crystal	space group	system	method	remark	result	experimental value
WMo	-	(001) film, about 9 Å thick ({110} on the underlying cubic axes), with Ta for the outermost Mo	DFT (PBE)	-	average nearest-neighbor distance ⟨d_NN⟩ 2.696 Å; height difference Δz between the highest and lowest atoms 6.818 Å; shortest interatomic distance between a substituted site and the remainder of the film 2.750 Å	-
chalcopyrite copper gallium diselenide	I-42d, #122	-	PET-OMat-S (machine-learned potential)	-	volume per atom 22.6 Å³ per atom	volume = 21.76 Å³/atom (293 K, diffraction)
PdNiGeSi	Pmn2_1, #31	-	DFT (PBEsol)	-	cell parameter a 3.446 Å; b-axis lattice constant 5.456 Å; c 5.914 Å; calculated density 7.939 g/cm³; average nearest-neighbor distance ⟨d_NN⟩ 2.363 Å; shortest interatomic distance 2.325 Å	-
InGaSeTe	R3m, #160	two-dimensional structure, 1 monolayer	r2SCAN+D3(BJ)	-	average nearest-neighbor distance ⟨d_NN⟩ 2.633 Å; height difference Δz between the highest and lowest atoms 5.136 Å; cell parameter a 4.045 Å	-
zinc telluride (ZnTe)	P6_422, #181	As_Te, As doping level: 16.7%	r2SCAN+D3(BJ)	-	computed widest DOS gap near the Fermi level E_F 0.783 eV; computed energy gap between occupied and unoccupied states 0.000 eV	undoped ZnTe (cubic, F-43m): band gap = 2.26 eV (300 K)
triniobium octachloride (Nb3Cl8)	P-3m1, #164	neutral Cu_i, cell size N_atoms = 44	DFT (PBE)	doubtful	near-Fermi-level density of states (DOS, window half-width ≈ 0.4 eV) 0.233 states/eV per atom	-
cubic Laves phase ScNi2	-	neutral N_i, cell size N_atoms = 24	r2SCAN meta-GGA	-	near-Fermi-level density of states (DOS, window half-width ≈ 0.4 eV) 0.655 states/eV per atom	-
MgZnO2	Pmc2_1, #26	(010) surface plane, 5.6 Å thick film	r2SCAN meta-GGA	-	computed bandgap 2.50 eV	Mg0.5Zn0.5O (alloy): band gap = 4.5 eV (film)